Ba3Ir2O9 (R-3m) by DFT (r2SCAN) → volume 14.0 Å³ per atom
Sr2MgGe2O7 (P-42_1m) by DFT (r2SCAN) → volume 14.8 Å³ per atom
HoOF (P6_3mc) by r2SCAN+rVV10 → volume 12.5 Å³ per atom
KLi(N3)2 (I4/mcm) by DFT-PBEsol → volume 15.2 Å³ per atom
A15 V3Sb (Pm-3n) by DFT (LDA) → volume 14.1 Å³ per atom; vs lab value: volume 14.71 Å³/atom (diffraction)
V3O5 (Cm) by r2SCAN+U → volume 11.2 Å³ per atom; vs lab value: V3O5 (C2/c): volume 10.17 Å³/atom (diffraction)
KPb2Br5 (I4/mcm) by r2SCAN+rVV10 → volume 30.8 Å³ per atom
K3Ag3Sb2 (R-3m) by DFT (r2SCAN) → volume 31.1 Å³ per atom